TiCrN$_{2}$ (space group P4/mmm) was studied in MACE-MPA-0 (machine-learned potential), where its bulk modulus equals 210 GPa. A15 V$_{3}$Ga (space group Pm-3n) was studied in DFT-LDA (remark: doubtful: it includes the strain energy of another functional's geometry), where its energy relative to the P63/mmc structure equals -104.7 meV/atom. Within PET-OMAD-S (machine-learned potential), YScN$_{2}$ (space group C2/m) is found to have a lowest optical phonon at the zone centre (negative if imaginary) of 153.8 cm⁻¹. Ta$_{2}$Nb$_{3}$N$_{5}$ (space group R-3m) was studied in PET-MAD-S 1.6 (machine-learned potential), where its bulk modulus equals 246 GPa. rock-salt YS (space group Fm-3m) was studied in rSCAN (remark: without LO-TO splitting), where its highest zone-center phonon equals 291 cm-1. Within MACE-MPA-0 (machine-learned potential), tetragonal SrZrO$_{3}$ (under uniaxial strain of +1.6% in the [001] direction, other dimensions fixed) is found to have an energy relative to the unstrained cell of 3.689 meV/atom and a uniaxial stress, positive in tension of 4.974 GPa. Mn2ZrTiO6 (space group R3) (+1% uniaxial strain along [1-100]) was studied in PET-OMat-S (machine-learned potential), where its energy relative to the unstrained cell equals 0.679 meV/atom and its uniaxial stress, positive in tension equals 1.777 GPa. HfPtS4 (space group P2/m) was studied in PET-OMat-S+D3(BJ) (machine-learned potential), where its volume equals 19.9 Å³/atom. Li (space group Im-3m) was studied in RPBE, where its elastic constant C44 equals 10.76 GPa and its Poisson's ratio (Hill average) equals 0.354. Experimentally, it has a C44 of 8.82 GPa (single crystal, 300 K) and a Poisson's ratio of 0.36 (bcc, polycrystal, derived from measured elastic moduli). Nb$_{2}$Se$_{3}$Te (space group P3m1) was studied in PBE+D3(BJ), where its formation energy equals -0.74 eV/atom. AgLiTa2S6 (space group Cmmm) (at 1.5 GPa) was studied in r2SCAN meta-GGA, where its computed band gap equals 0.00 eV. GeS$_{2}$ (space group P6$_{2}$22) (in the SiS$_{2}$ lattice) was studied in HSE06@PBE, where its computed band gap equals 2.38 eV. Experimentally, unstrained GeS2 (amorphous, glass) has an optical gap of 3.2 eV (approximate). Within GGA-PBE, Ga2AsSb (space group Pmc21) (-1% uniaxial strain along [100]) is found to have a volume of 26.6 Å³/atom. Within revPBE, CaSi (space group P6$_{3}$/mmc) (remark: doubtful: it includes the strain energy of another functional's geometry) is found to have an energy relative to the Cmcm structure of 495.1 meV/atom. Within SevenNet-l3i5 (machine-learned potential), spinel ZnGa$_{2}$O$_{4}$ is found to have a volume of 10.8 Å³/atom. CdO (space group Fm-3m) was studied in GGA-PBEsol, where its density of states within about 0.2 eV of the Fermi level equals 0.045 states/eV per atom. Within GGA-PBE, Ag$_{3}$Cu$_{3}$Sn$_{2}$ (space group Pmm2) (biaxially strained by -0.75% in the (100) plane) (remark: doubtful) is found to have an energy relative to the unstrained cell of 0.419 meV/atom. LaLuB$_{6}$C$_{6}$ (space group R3m) was studied in GGA-PBEsol (remark: doubtful), where its lattice constant c equals 12.52 Å. HfNi2Si2 (space group I4/mmm) was studied in GGA-PBEsol (remark: doubtful: it includes the strain energy of another functional's geometry), where its formation energy equals -0.83 eV/atom. Within PET-MAD-S 1.6 (machine-learned potential), W$_{4}$MoN$_{5}$ (space group Cm) (under uniaxial strain of +2% in the [100] direction) is found to have an energy relative to the unstrained cell of 4.228 meV/atom and a uniaxial stress, positive in tension of 6.729 GPa. LaScFe$_{4}$ (space group F-43m) (under uniaxial strain of +2% in the [001] direction) was studied in GGA-PBEsol, where its density of states within about 0.2 eV of the Fermi level equals 1.103 states/eV per atom, its spin polarisation near the Fermi level equals -24.63 %, its largest spin moment on one atom equals 1.922 μB, its energy relative to the unstrained cell equals 1.470 meV/atom and its uniaxial stress, positive in tension equals 1.622 GPa. Ca$_{3}$Ag$_{3}$SbPAs (space group P-6) (biaxially strained by -1% in the (0001) plane) was studied in GGA-PBEsol, where its computed band gap equals 0.00 eV. rutile TiO2 (space group P42/mnm) (+3% biaxial strain in the (110) plane) was studied in vdW-DF2, where its energy relative to the unstrained cell equals 30.41 meV/atom and its mean in-plane stress, positive in tension equals 13.64 GPa. ZnGeTi$_{2}$O$_{6}$ (space group R3) was studied in r2SCAN meta-GGA, where its hole mass (harmonic mean over directions) equals 4.388 m_e. spinel ZnAl$_{2}$S$_{4}$ was studied in GGA-PBEsol, where its lattice constant a equals 9.973 Å, its density equals 3.316 g/cm³ and its mean distance to the nearest neighbour equals 2.342 Å. When it is measured, a = 9.988 Å (α, spinel) and the density is 3.3 g/cm³ (spinel). NaYBi$_{6}$ (space group P4/mmm) (at a pressure of 4.5 GPa) was studied in DFT-LDA, where its density of states within about 0.2 eV of the Fermi level equals 0.454 states/eV per atom. Within PBE+D3(BJ), InGaSe$_{2}$ (space group R3m) is found to have a formation energy of -0.49 eV/atom. Within PET-OMat-S (machine-learned potential), VWSi$_{4}$ (space group Amm2) is found to have a volume of 13.4 Å³/atom. Within DFT-LDA, PbZnS2 (space group I4/mcm) is found to have a formation energy of -0.67 eV/atom. Within GGA-PBEsol, orthorhombic ZnSb (space group Pbca) (under uniaxial strain of -2% in the [100] direction) (remark: without LO-TO splitting) is found to have a highest zone-center phonon of 202 cm-1. Experimentally, unstrained ZnSb (orthorhombic, Pbca) has a highest zone-centre phonon of 195 cm⁻¹ (single crystal, infrared reflectivity). A sheet of Sc2Te3 was studied in GGA-PBE, where its hole mass (harmonic mean over directions) equals 0.173 m_e. Within GGA-PBE, NaAuSe (space group Cmme) is found to have a density of 4.953 g/cm³, a mean distance to the nearest neighbour of 2.542 Å, a lattice constant a of 8.018 Å, a lattice constant b of 10.14 Å, a lattice constant c of 4.931 Å and a mean distance from the Na site to its 4 nearest neighbours of 3.383 Å.